First-principles data

crystal  space group  case  method  remark  result  measured
TiGeSi  Fdd2  (100) surface, 7.3 Å film  MS2  -  electron work function 3.98 eV  -
tetragonal tungsten disilicide  I4/mmm, No. 139  neutral boron interstitial, 27-atom cell, W-rich  PBEsol  -  defect formation energy 3.35 eV  -
cubic perovskite STO  -  substitutional bismuth impurity at the titanium site, 1 in 8  mBJ  doubtful  net μ_spin per cell 0.407 μ_B; max. atomic spin moment m_s 0.096 μ_B  -
trigonal GaInP2  P3m1, No. 156  (11-20) surface plane, 4.0 Å film  PBEsol+D3  -  EA 3.82 eV  -
zinc-blende BP  F-43m  (110) surface, 6.4 Å film  HSE06@PBE  -  calculated bandgap energy 1.44 eV  bulk BP (F-43m): band gap 2.0 eV (300 K)
α-iron(II) sulfate  Cmcm, No. 63  -  PBEsol  doubtful: it includes the strain energy of another functional's geometry  enthalpy of formation -1.26 eV/atom  formation enthalpy -928.85 kJ/mol (298 K)
tetragonal NiPtFe2  P4/mmm, No. 123  -  EAM (force field)  -  K_0 173 GPa  -
monoclinic In3P2As  Pm, No. 6  -  PBEsol  -  avg. distance from As to its 4 NNs 2.618 Å  -
LiAc4HgGe2  R-3m  Ba substituting for Ac (8-fold site), 25% Ba  r²SCAN  -  cell parameter a 5.620 Å; lattice parameter c 27.71 Å; average distance from the dopant site to its 8 nearest neighbors 3.454 Å; ΔV_atom/V_atom 1.802 %  -
ZrTiN2  P4/mmm  -  PBE  -  volume per atom 11.0 Å³/atom  -
ZnAs  Pbca  (001) surface, 11.5 Å film  BLYP+D3  -  calculated bandgap energy 0.58 eV  bulk ZnAs (Pbca): band gap 0.9 eV (diffuse reflectance)
monoclinic hafnium germanate (HfGeO4)  Pc, No. 7  -  mBJ  doubtful  harmonic mean of the directional hole effective masses 4.000 m₀  -